Simulation summary

IrCuAl2 in P4/mmm was studied in PBE, where its volume per atom equals 13.5 A^3/atom.
B1 HgTe was studied in PBEsol, where its volume per atom equals 27.1 A^3/atom. In the lab, HgTe (F-43m) shows a volume of 33.50 Å³/atom (diffraction).
TaTiSi<sub>2</sub> in P-6m2 (-1.2% isotropic strain within the (010) plane) was studied in PET-OMAD-S (machine-learned potential), where its volume per atom equals 15.0 A^3/atom.
BiSnNi<sub>2</sub> in P-6m2 (P = 4 GPa) was studied in r²SCAN, where its volume per atom equals 17.5 A^3/atom.